| Crystal | Symmetry | Case | Method | Result | expt. |
|---|---|---|---|---|---|
| barium yttrium niobate | Fm-3m, #225 | ε<sub>biax</sub> = +1.5% in the (110) plane | HSE06@PBE | computed energy gap 4.7 eV | unstrained Ba2YNbO6 (Fm-3m): band gap = 3.8 eV (powder, diffuse reflectance) |
| PbSnS2 | - | sheet, -0.75% biaxial strain in its plane | DFT-PBEsol | effective mass of electrons 0.19 m₀ | - |
| GeBi2Sb2Te7 | P3m1 | - | BLYP | computed direct gap E<sub>g</sub>,dir 0.324 eV | - |
| HfTi<sub>2</sub>Nb<sub>3</sub>N<sub>6</sub> | C2/m, #12 | +1% axial strain in the [001] direction | DFT-PBEsol | volume per atom 10 Å^3/atom | - |